Calculated properties

compound	symmetry	lab value	theory	remark	result
K6 Pd1 Te2	P-62m	-	derived from perturbation theory for the dielectric response (r²SCAN)	-	largest principal refractive index 2.15; mean Born effective charge Z* of palladium -1.46 e
Sn2P2Se6	R-3	Sn2P2Se6 (Pc): band gap 2.0 eV (77 K)	HSE06	-	calculated direct band gap 1.76 eV
Ga3 Ni2	P-3m1	-	phonons alone in r²SCAN, at 300 K	-	electron mean free path λ at room temperature (r2SCAN) 20.3 nm
Ag2 Ba1 Te2	Pnma	-	r²SCAN+rVV10	-	average volume per atom 29.7 Å3/atom
SrSn2Cl6	P-62m	-	HSE06	-	calculated band gap Eg 3.25 eV
Cs2 Ni3 S4	Fmmm	-	r²SCAN+rVV10 with independent particles and HSE06's gap, at long wavelengths	-	long-wavelength birefringence in the independent-particle approximation 0.177; n(0) (IPA) 2.38
bismuthinite (Bi2S3)	Pnma	static permittivity 100 (single crystal)	r²SCAN+rVV10	-	εs 65.8
B1 Be2 F2 O3 Rb1	R32	-	r²SCAN+rVV10	-	enthalpy of formation -3.07 eV atom⁻¹
Cu2 Mg1 Na2 Te3	P6_3mc	-	r²SCAN	-	average volume per atom 26.0 Å3/atom
olivine-type Lu2ZnS4	-	-	r²SCAN	without LO-TO splitting	top zone-centre optical mode 375 1/cm
O4 P1 Tb1	Cmcm	-	HSE06	4f levels left out	calculated band gap Eg 8.00 eV
Al1 As1	-	highest zone-centre phonon 363 cm⁻¹ (zinc blende, Raman)	r²SCAN+rVV10	without LO-TO splitting	top zone-centre optical mode 360 1/cm